First-principles data

Calculations on LaRuSi (P4/nmm) with GGA-PBEsol yield a cell volume per atom of 21 A^3/atom. When it is measured, the volume is 20.92 Å³/atom (diffraction).

Calculations on ScCr₄Sb₂ (P4₂nm) with GGA-PBE yield a cell volume per atom of 17 A^3/atom.

With PBE+D3, we obtain for T′-phase lanthanum cuprate (under uniaxial strain of +0.5% in the [100] direction) a cell volume per atom of 15 A^3/atom. Experimentally, unstrained La2CuO4 (Cmce) has a volume of 13.58 Å³/atom (diffraction).

Calculations on LaFeAl2O6 (R32) with PET-OMat-S (machine-learned potential) (remark: not the ground state) yield a cell volume per atom of 10 A^3/atom.